{"compound": "GaAlPSb", "space_group": "Pmm2, No. 25", "method": "rev-vdW-DF2", "remark": "without LO-TO splitting", "highest Γ-point phonon frequency [cm^-1]": 388}
{"compound": "ZrTa", "space_group": "R-3m, No. 166", "method": "EAM (force field)", "lowest optical phonon frequency at Γ (imaginary shown as negative) [cm^-1]": 62.12}
{"compound": "WCu", "space_group": "P4/nmm, No. 129", "method": "PW91", "calculated E_gap [eV]": 0.00}
{"compound": "Ti2SiGe", "space_group": "P2/m", "system": "+3% biaxial strain in the (001) plane", "method": "PET-OMAD-S (machine-learned potential)", "remark": "without LO-TO splitting", "highest Γ-point phonon frequency [cm^-1]": 334}
{"compound": "Cs2SnGeI6", "space_group": "P4/m, No. 83", "method": "SevenNet-l3i5 (machine-learned potential)", "G_Hill [GPa]": 7.38, "E_VRH [GPa]": 18.58, "C11 [GPa]": 17.55, "C12 [GPa]": 6.83, "C13 [GPa]": 9.87, "C33 [GPa]": 35.29}
{"compound": "HfSnS4", "system": "freestanding sheet, +1.5% uniaxial strain along a shortest lattice vector", "method": "DFT (LDA)", "strain energy per atom [meV/atom]": 1.849, "uniaxial stress (tension positive) [N/m]": 1.115}
{"compound": "InSc3O6", "space_group": "Cm", "method": "DFT-PBEsol", "calculated E_gap [eV]": 3.51}
{"compound": "LiBSiO4", "space_group": "I-4", "method": "DFT (LDA)", "remark": "doubtful: it includes the strain energy of another functional's geometry", "heat of formation [eV atom⁻¹]": -2.93}
{"compound": "ZrTiGe4O12", "space_group": "C2, No. 5", "system": "+2.4% shear strain between [001] and [010]", "method": "DFT-PBE", "calculated lowest direct bandgap [eV]": 3.264}
{"compound": "Sn4S3Se4Te", "space_group": "P3m1, No. 156", "method": "rev-vdW-DF2", "heat of formation [eV atom⁻¹]": -0.17}
{"compound": "YIn2BN4", "space_group": "I4/mmm", "method": "DFT-PBEsol", "crystallographic density Dx [g/cm3]": 6.655, "mean NN distance [angstrom]": 1.879, "unit-cell edge length a [angstrom]": 4.889, "cell parameter along the c axis [angstrom]": 8.046, "average nearest-neighbor distance at the 2-coordinate B site [angstrom]": 1.514}
{"compound": "Hf2Zr4CO5", "space_group": "P3m1", "method": "DFT-PBEsol", "heat of formation [eV atom⁻¹]": -2.25}
{"compound": "MgCdGa4O8", "space_group": "F-43m, No. 216", "system": "-1% uniaxial strain along [110]", "method": "DFT-PBEsol", "crystallographic density Dx [g/cm3]": 5.878, "mean NN distance [angstrom]": 2.005, "shortest Cd–neighbor distance in the first coordination shell [angstrom]": 2.101, "longest Cd bond length in the first coordination shell [angstrom]": 2.101, "mean lateral strain ε_lat [%]": 0.327}
{"compound": "Ta3Nb3Pb2", "space_group": "R32, No. 155", "method": "DFT-PBE", "mean atomic volume [Å^3/atom]": 19.6}
{"compound": "SnGeSe4", "system": "freestanding sheet, -2.4% biaxial strain in its plane", "method": "SCAN", "remark": "doubtful: the gap is so narrow that the bands may be inverted", "directionally averaged hole effective mass (harmonic mean) [m_0]": 0.320}
{"compound": "Sb2AlGaO6", "space_group": "R-3, No. 148", "system": "at 15 GPa", "method": "DFT-PBE", "unit-cell edge length a [angstrom]": 5.393, "cell parameter along the c axis [angstrom]": 12.71, "crystallographic density Dx [g/cm3]": 6.787, "mean NN distance [angstrom]": 1.964, "average nearest-neighbor distance at the 3-coordinate Sb site [angstrom]": 2.255}
{"compound": "Al2Pt", "space_group": "I4/mcm", "method": "MACE-MPA-0 (machine-learned potential)", "heat of formation [eV atom⁻¹]": -0.73, "measured": "Al2Pt (Fm-3m): formation enthalpy = -252 kJ/mol (quoted from the de Boer and Pretorius compilations)"}
{"compound": "Bi2AsTe3", "space_group": "P-3m1", "method": "rev-vdW-DF2", "remark": "doubtful: the k-mesh, or the interpolation on it, may be too coarse", "electronic DOS in a window of about ±0.2 eV centered on the Fermi energy [states/eV per atom]": 0.793}
{"compound": "HfGeSi", "space_group": "C2/c, No. 15", "method": "WC", "mean atomic volume [Å^3/atom]": 16.7}
{"compound": "SnSiS4", "space_group": "I-4, No. 82", "method": "DFT-PBEsol", "mean atomic volume [Å^3/atom]": 24.6}
{"compound": "CdScGaC2", "space_group": "P-4m2, No. 115", "method": "DFT-PBE", "lowest optical phonon frequency at Γ (imaginary shown as negative) [cm^-1]": -114.1}
{"compound": "wurtzite InAs", "method": "DFT-PBEsol", "crystallographic density Dx [g/cm3]": 5.579, "mean NN distance [angstrom]": 2.635, "unit-cell edge length a [angstrom]": 4.297, "cell parameter along the c axis [angstrom]": 7.062, "average nearest-neighbor distance at the 4-coordinate As site [angstrom]": 2.637, "measured": "a = 4.274 Å (wurtzite); InAs (cubic, F-43m): density = 5.667 g/cm³ (300 K)"}
{"compound": "CrB4", "space_group": "Immm", "system": "+1% biaxial strain in the (010) plane", "method": "PET-OMAD-S (machine-learned potential)", "strain energy per atom [meV/atom]": 3.268, "⟨σ∥⟩ (tension positive) [GPa]": 7.159}
{"compound": "W3HfS8", "space_group": "P-6m2, No. 187", "system": "-2% biaxial strain in the (0001) plane", "method": "PBE+D3(BJ)", "mean atomic volume [Å^3/atom]": 17.6}